DFT results

Crystal; Space group; Functional; Remark; Result; measured
YAu2Al; Fm-3m; GGA-PBEsol; without LO-TO splitting; highest zone-center phonon 198 cm⁻¹; -
RbO2Cl; Cmcm; GGA-PBEsol; without LO-TO splitting; highest zone-center phonon 823 cm⁻¹; -
Mn8Pd; I4/mmm; HISS; -; volume 10.9 Å³ per atom; -
2H-MoTe2; P63/mmc; LDA; without LO-TO splitting; highest zone-center phonon 295 cm⁻¹; highest zone-centre phonon = 290 cm⁻¹ (micro-Raman)
WPdP2; P63/mmc; r2SCAN+rVV10; -; volume 15.0 Å³ per atom; -
GeSi9; R3m; GGA-PBEsol; -; "hole mass (harmonic mean over directions) 0.206 m_e; shear modulus (Hill average) 60.66 GPa; Young's modulus (Hill average) 149.0 GPa; elastic constant C11 179.7 GPa; elastic constant C12 51.81 GPa"; -
NbGaSr2O6; Fm-3m; HSE06+BSE; -; "binding energy of the lowest direct exciton 0.824 eV; refractive index at 589 nm with excitons 2.218"; -
Pt5Ti; Cmmm; HSE; -; lowest optical phonon at the zone centre (negative if imaginary) 95.21 cm⁻¹; -